Computed values

When Cd5SeS4 [I-4] is calculated with r2SCAN+rVV10, the total magnetic moment per atom is 0.00 μ_B/atom.
When ordered Hg0.25Zn0.75O [Pmn21] is calculated with r2SCAN, the B0 is 134 GPa.
When SrAg2 [Imma] is calculated with r2SCAN, the total magnetic moment per atom is 0.00 μ_B/atom.
We ran r2SCAN+U on MoO(PO4) [Cc] and found that its maximum longitudinal piezoelectric strain coefficient is 19.9 pC/N, its e33,max is 1.92 C/m², its maximum effective transverse piezoelectric coefficient e31,f is 1.40 C/m², its hydrostatic charge constant (dh) is 10.4 pC/N and its maximum shear piezoelectric coefficient is 19.6 pC/N.
When Mg6Se5S [C2/m] (temperature: 300, mass of: S, mass: 79.0) is calculated with Boltzmann equation in r2SCAN+rVV10, with S's mass set to 79, the average lattice thermal conductivity at 300 K (BTE, r2SCAN) with the atomic mass of one element changed is 6.69 W/m-K, the maximum directional κL at 300 K from the r2SCAN phonon Boltzmann transport equation with one element's mass modified is 7.80 W/m-K, the minimum over directions of the lattice thermal conductivity κl at 300 K from r2SCAN Boltzmann transport with mass substitution on one element is 5.55 W/m-K, the κ_lat anisotropy ratio (max/min) at 300 K from the r2SCAN phonon BTE with mass substitution on a single element is 1.40, the mean phonon thermal conductivity of the isotopically pure crystal at 300 K from the Boltzmann transport equation in r2SCAN, with the mass of one element altered is 6.85 W/m-K and the average phonon linewidth-to-frequency ratio at 300 K from the r2SCAN Boltzmann transport equation with the mass of one element modified is 3.07 %.
We ran r2SCAN on ZrSn2Se4 [Pbam] and found that its electronic part of the relative permittivity at the r²SCAN level is 9.94.
We ran r2SCAN on a (001)-oriented Na3RuH7 surface [P42/mnm] and found that its surface energy is 0.42 J/m^2.
When MnNi2 [I41/amd] is calculated with r2SCAN, the ρ is 8.29 g/cm3, the ΔE vs. competing phases is 40 meV/atom, the E_coh per atom is 4.37 eV atom⁻¹ and the DOS at EF is 0.51 per eV per atom.
We ran r2SCAN on Ta6Mo5Ir [Immm] and found that its ρ is 14.73 g/cm3, its ΔE vs. competing phases is -26 meV/atom, its E_coh per atom is 7.25 eV atom⁻¹ and its DOS at EF is 0.50 per eV per atom.
We ran r2SCAN on the (110) surface of Ca2BN2F [Pnma] and found that its surface energy is 0.88 J/m^2.
We ran r2SCAN+D4 on the (10-13) surface of AlGeTe3 [P-31m] and found that its surface energy is 0.21 J/m^2.
We ran r2SCAN on BaPdZn3 [Imma] and found that its V/N is 22.4 Å³ per atom.
When Ba2In2O5 [Pbca] is calculated with HSE06, the computed smallest direct gap is 3.38 eV. Experimentally, Ba2In2O5 (Ima2) has an optical gap of 2.94 eV (at an unstated temperature, by diffuse reflectance spectroscopy, on a polycrystal).
We ran r2SCAN+rVV10 on beta-MgMoO4 and found that its ρ is 3.85 g/cm3, its ΔE vs. competing phases is 18 meV/atom and its E_coh per atom is 5.71 eV atom⁻¹.
When La3InSe6 [Cmc21] (temperature: 300) is calculated with Boltzmann equation in PET-MAD, on a structure that the potential relaxed and DFT didn't, the fractional contribution of the wave-like channel to κph at T = 300 K from the BTE using a machine-learning potential (MLP) is 9.72 %, the four-phonon scattering rate normalized to the total rate for heat-carrying phonons at 300 K (BTE with MLP force constants) is 5.4 %, the phonon mean free path at 50% cumulative lattice thermal conductivity at 300 K (BTE, machine-learning potential) is 46.7 nm, the lattice thermal conductivity along the a axis at 300 K from the Boltzmann transport equation with a machine learning interatomic potential is 1.73 W/m-K, the phononic thermal conductivity κph parallel to the crystallographic b axis at 300 K from the BTE with a machine learning potential (MLP) is 1.38 W/m-K and the lattice thermal conductivity along the c axis at 300 K (BTE, MLIP) is 1.85 W/m-K.
We ran r2SCAN on SrNiSi3 [I4mm] and found that its shear modulus G is 63 GPa and its Young's modulus is 155 GPa.
We ran HSE06 on defect chalcopyrite MnGa2S4 (temperature: 300) (remark: without scattering by spins) and found that its κph at 300 K along the most thermally conductive direction, from the BTE at the HSE06 level is 14.80 W/m-K, its directionally averaged lattice thermal conductivity κL of the isotopically pure crystal at 300 K from the HSE06 phonon BTE is 11.94 W/m-K, its 300 K lattice thermal conductivity (LTC) along a from the Peierls–Boltzmann equation using HSE06 is 10.30 W/m-K, its lattice thermal conductivity along the b axis at 300 K from the Boltzmann transport equation with HSE06 is 10.30 W/m-K and its c-axis κl at T = 300 K obtained by solving the BTE at the HSE06 level is 14.80 W/m-K.
We ran r2SCAN+rVV10 on BiInTe [Pnma] and found that its shear modulus G is 15 GPa and its Young's modulus is 37 GPa.
We ran r2SCAN on Ti2ZnB2 [Cmmm] and found that its electron-phonon resistivity at 300 K is 14.7 μΩ cm.
When Cu2ZnSiTe2Se2 [C2] is calculated with r2SCAN, the V/N is 23.8 Å³ per atom.
We ran r2SCAN on HfSe [P-6m2] and found that its photon-energy span of the hyperbolic band is 0.00 eV, its metric chroma (C*) is 4, its L* value is 74, its color coordinate a* is 2, its colour coordinate b* is 3 and its total solar absorptance of a smooth, flat surface is 53 %.
We ran r2SCAN+rVV10 on SmAlO3 [Pnma] and found that its heat of formation is -3.69 eV atom⁻¹. Experimentally, it has a formation enthalpy of -1790 kJ/mol (perovskite, 298 K).
We ran r2SCAN on a (110)-oriented Ti(CO3)2 surface [Pa-3] and found that its surface energy is 0.77 J/m^2.
We ran Boltzmann equation in r2SCAN on BeGeN2 [I-42d] (temperature: 300) and found that its BTE-calculated mean phonon thermal conductivity κph at 300 K using the r²SCAN functional is 78.85 W/m-K, its lowest directional κL at 300 K (r2SCAN) is 74.2 W/m-K, its r2SCAN Boltzmann-transport lattice thermal conductivity anisotropy (highest/lowest direction) at 300 K is 1.19, its mean fractional phonon linewidth at T = 300 K from r²SCAN Boltzmann transport calculations is 0.23 % and its coherence fraction κC/(κP + κC) at 300 K from r2SCAN BTE calculations is 0.39 %.
We ran r2SCAN on NbO [Pm-3m] and found that its shear modulus G is 158 GPa and its Young's modulus is 394 GPa.
We ran r2SCAN on the (110) surface of Ti2V2Ni [I4/mmm] (no spin) and found that its surface energy is 2.28 J/m^2.
We ran Boltzmann equation in r2SCAN on β-FeSi2 and found that its coherence fraction κC/(κP + κC) at 300 K from r2SCAN BTE calculations is 2.73 %, its r2SCAN Boltzmann-transport lattice thermal conductivity anisotropy (highest/lowest direction) at 300 K is 1.02, its r2SCAN BTE phonon thermal conductivity κph in the direction of poorest heat conduction at 300 K is 26.59 W/m-K, its mean fractional phonon linewidth at T = 300 K from r²SCAN Boltzmann transport calculations is 0.32 % and its average lattice thermal conductivity at 300 K (r2SCAN) is 26.9 W/m-K. Experiment gives it a thermal conductivity of 12.2 W/(m K) (polycrystal, 293 K).
We ran r2SCAN+rVV10 on KYTe2 [R-3m] and found that its r2SCAN Boltzmann-transport lattice thermal conductivity κl along the best-conducting direction at 300 K is 4.20 W/m-K.
We ran HSE06 on NaCl-type BaO and found that its computed smallest direct gap is 3.30 eV, its computed band-gap energy (incl. SOC) is 3.26 eV, its ρ is 6.02 g/cm3 and its ΔE vs. competing phases is -498 meV/atom. As measured, BaO (Fm-3m) has a smallest direct gap of 3.98 eV (NaCl type, single crystal, 2 K, direct gap at X point), a band gap of 4.0 eV (rocksalt) and a density of 5.992 g/cm³ (cubic, single crystal, 298 K).
We ran Boltzmann equation in the hybrid HSE06, with Li's mass set to 28 on Li2SnSe3 [Cc] (temperature: 300, mass of: Li, mass: 28.0) and found that its off-diagonal share of the phonon thermal conductivity at 300 K in an HSE06 BTE calculation with the mass of one atomic species changed is 5.86 %, its four-phonon scattering fraction for heat-carrying phonons at 300 K (BTE, HSE06, one element's mass changed) is 13.4 %, its MFP above which phonons carry half of the heat at 300 K (HSE06 Boltzmann transport, mass of one element altered) is 48.5 nm, its HSE06 phonon BTE thermal conductivity in the a direction at 300 K with a modified mass for one atomic species is 2.00 W/m-K, its lattice thermal conductivity along the b axis at 300 K from the Boltzmann transport equation in HSE06 with the atomic mass of one element changed is 1.81 W/m-K and its c-axis lattice thermal conductivity κl at T = 300 K from Boltzmann transport with the HSE06 hybrid functional and a modified mass for one element is 2.71 W/m-K.
We ran anisotropic Eliashberg theory in r2SCAN on La5As4S [Immm] and found that its r2SCAN superconducting critical temperature from the anisotropic Eliashberg equations with any spin–orbit coupling (SOC) correction applied is 0.0 K.
When grossite CaAl4O7 is calculated with r2SCAN, the ρ is 2.90 g/cm3, the ΔE vs. competing phases is 2 meV/atom and the E_coh per atom is 6.34 eV atom⁻¹. Experiment gives it a density of 2.88 g/cm³ (grossite, calculated from X-ray cell).